DFT results

Task: estimate the PBEsol result for hcp Co (P63/mmc).
Answer: average DOS within approximately ±0.2 eV of the Fermi level 0.854 states/eV per atom, electron spin polarization in an energy window around EF -63.19 % and maximum local spin moment 1.575 μB
When Co (P63/mmc) is measured, the ordered moment is 1.71 μB (powder, for Co).

Q: What does HSEsol give for BiNa2Cs (R-3m)?
A: The computed lowest direct band-gap energy E_dir is 0.414 eV and the directionally averaged hole effective mass (harmonic mean) is 0.153 m_e.

Task: estimate the PBEsol result for Mg3MnN2O (P4/mmm) (remark: without LO-TO splitting).
Answer: highest Γ-point phonon frequency 746 cm⁻¹

Q: What does PBEsol give for ordered Ga0.2Al0.8P0.4As0.6 (I-4m2)?
A: The lowest q = 0 optical phonon frequency ν_opt (minus sign if imaginary) is 71.17 cm⁻¹, the direction-averaged optical dielectric constant is 9.597 and the polarization-averaged long-wavelength refractive index is 3.098.

Q: What does PBEsol give for tetragonal zircon VBiO4 ((100) biaxial strain, ε∥ = +1.6%, ε⊥ = 0) (remark: doubtful)?
A: The average electron effective mass is 1.25 m_e.

Q: What does mBJ give for RbAsS3 (Immm)?
A: The average electron effective mass is 1.50 m_e.

Q: What does PET-OMat-S (machine-learned potential) give for PdMn5 (P-3m1)?
A: The formation enthalpy is 0.05 eV/atom.

Q: What does MACE-MPA-0+D3(BJ) (machine-learned potential) give for AuLa2LiO2Se2 (P-4m2)?
A: The shear modulus (VRH average) is 25.78 GPa, the Hill Young's modulus EH is 68.97 GPa, the elastic stiffness c11 is 145.2 GPa, the elastic stiffness c12 is 50.84 GPa, the elastic stiffness c13 is 50.87 GPa and the elastic stiffness c33 is 75.23 GPa.

Task: estimate the PBEsol result for CaSi2O5 (C2/c) (at the lattice parameters of CaGe2O5) (remark: doubtful).
Answer: directionally averaged hole effective mass (harmonic mean) 2.536 m_e

Task: estimate the HSE06 result for AlWMo4 (C2/m) (under biaxial strain of +1% in the (001) plane).
Answer: V/N 15.5 Å^3/atom

Task: estimate the r²SCAN-L result for fluorite NpO2.
Answer: maximum local spin moment 2.996 μB

Task: estimate the PBEsol result for Ag5Zr (P4/mmm).
Answer: average DOS within approximately ±0.2 eV of the Fermi level 0.458 states/eV per atom